## In3TeSeS in Cm, sheet, 1 layer
PET-MAD-S 1.6+D3(BJ) (machine-learned potential) results
energy of cleavage: 0.28 J m-2

## Cs2Na2SiO4 in P-1
DFT (PBE) results
average volume per atom: 19.1 Å³/atom

## Ta3Nb2C5 in Immm
DFT (PBEsol) results
density of states within about 0.2 eV of the Fermi energy: 0.333 states/eV per atom

## monoclinic vanadium aluminum bismuth antimonide (V3Al3Bi2Sb) in C2
TPSS results
magnetic moment per atom: 0.26 μ_B/atom

## monoclinic hafnium zirconium nitride (HfZrN2) in C2/m
PET-OMAD-S (machine-learned potential) results
polycrystalline shear modulus in the Voigt-Reuss-Hill approximation: 142.4 GPa
Hill Young's modulus E_H: 359.9 GPa
ν_H: 0.263

## trigonal Ni-Zn-Ga-Bi compound NiZnGaBi in P3m1, (11-20)-oriented surface, 6.1 Å film
RPBE results
WF: 4.05 eV

## hexagonal rhenium ruthenium boride (ReRuB4) in P-6m2, V_{Re}[0] defect, 24-atom cell
r²SCAN+rVV10 results
density of states within about 0.4 eV of the Fermi energy: 0.302 states/eV per atom

## rhombohedral GeTe, (11-20)-oriented surface, 16.9 Å film
PET-MAD-S 1.6 (machine-learned potential) results
γ_surf: 0.34 J m-2

## PbF2 in P212121, (001) surface, 8.0 Å film
DFT (PBEsol) results
conduction band minimum below the vacuum level: 2.04 eV

## monoclinic Ge2SSe in P21/m, 2D sheet, 1 layer
HSE06@PBE results
IP: 4.89 eV
lab value: Ge2SSe (alloy, Pnma): ionisation energy = 5.6 eV (XPS)

## alpha-CdSO4, (100)-oriented surface, 13.0 Å film
r²SCAN+rVV10 results
calculated bandgap energy: 3.61 eV

## NaInF4 in R-3m, Ca substituting for In, 1 in 4
DFT (LDA) results
remark: doubtful: it includes the strain energy of another functional's geometry
substitution energy E_sub: -1.45 eV

## rhombohedral titanium carbide (Ti8C5) in R-3m, V_{C}[0] defect (site 1 of 3), 26-atom cell, Ti-rich
r²SCAN+D3(BJ) results
E_form: 0.88 eV

## monoclinic MoSSe in Cm, V_{Se}[0] defect (site 2 of 3), 27-atom cell, from the pure elements
DFT (LDA) results
remark: doubtful: it includes the strain energy of another functional's geometry
E_form: 2.90 eV

## orthorhombic Ru-Cu-Al compound RuCuAl2 in Cmme, (110)-oriented surface, 4.3 Å film
DFT (PBEsol) results
density of states within about 0.2 eV of the Fermi energy: 0.516 states/eV per atom

## hexagonal WVS2Te2 in P-6m2
DFT (PBE) results
density of states within about 0.4 eV of the Fermi energy: 0.437 states/eV per atom
spin polarization around the Fermi energy: -21.30 %
highest spin moment of any atom: 0.601 μ_B

## trigonal hafnium titanium aluminum carbide (Hf3TiAl2C2) in P3m1
DFT (r2SCAN) results
density of states within about 0.4 eV of the Fermi energy: 0.310 states/eV per atom

## tetragonal Al2SbAs in P-4m2
DFT (LDA) results
highest Gamma-point phonon wavenumber of the calculated cell: 376.2 1/cm
excess enthalpy over a mechanical mixture of F-43m AlAs and F-43m AlSb: 33.11 meV/atom

## trigonal GeSi2 in P3m1, P_{Si} defect (site 1 of 8), 1 in 32
DFT (PBEsol) results
substitution energy E_sub: 0.28 eV

## monoclinic Zn4S3Se in Cm, (010)-oriented surface, 9.6 Å film
DFT (LDA) results
conduction band minimum below the vacuum level: 3.71 eV

## trigonal Sc9Al9SN17 in P31m
DFT (PBE) results
unit cell dimension a: 5.776 Å
unit-cell edge length c: 16.12 Å

## rock-salt CsCl in Fm-3m, (110) surface, 17.5 Å film
DFT (PBE) results
γ_surf: 0.18 J m-2

## face-centered cubic Ag, Au_{Ag} defect, 1 in 27
DFT (PBEsol) results
remark: doubtful: the cell may not be fully relaxed
unit cell dimension a: 4.054 Å
⟨d⟩ from the doped site to its 12 NNs: 2.870 Å
change in average atomic volume: 0.129 %

## orthorhombic WMoSe3Te in Pmn21
HSEsol results
calculated smallest direct gap: 1.342 eV

## tetragonal magnesium copper arsenide (MgCuAs) in P4/nmm, (001)-oriented surface, 18.7 Å film
DFT (PBEsol) results
WF: 3.23 eV

## rhombohedral Ru-Ir compound RuIr in R-3m, (11-20)-oriented surface, 8.1 Å film
revPBE results
density of states within about 0.2 eV of the Fermi energy: 1.341 states/eV per atom

## monoclinic SnGeSi10 in Cm, V_{Si}[0] defect (site 2 of 10), 36-atom cell
WC results
calculated gap between the highest occupied and lowest unoccupied levels: 0.000 eV

## hexagonal LuYIr6B2C2 in P-6m2
SCAN results
density of states within about 0.4 eV of the Fermi energy: 0.317 states/eV per atom

## MoFe in Cmme
DFT (PBEsol) results
density of states within about 0.2 eV of the Fermi energy: 0.760 states/eV per atom
spin polarization around the Fermi energy: 0.89 %
highest spin moment of any atom: 2.215 μ_B

## orthorhombic Zn5S2Se2Te in Imm2
MACE-MPA-0 (machine-learned potential) results
bulk modulus: 56 GPa

## monoclinic rubidium potassium lanthanum telluride (RbKLa2Te4) in C2/m, (010)-oriented surface, 4.7 Å film
vdW-DF-cx results
remark: doubtful: it includes the strain energy of another functional's geometry
γ_surf: 0.50 J m-2

## monoclinic Bi3SbTe6 in Pm, 2D sheet, 3 layers
PBE+D3(BJ) results
mean nearest-neighbour distance: 3.062 Å
out-of-plane distance between the outermost atoms: 27.75 Å
average interlayer distance d: 10.12 Å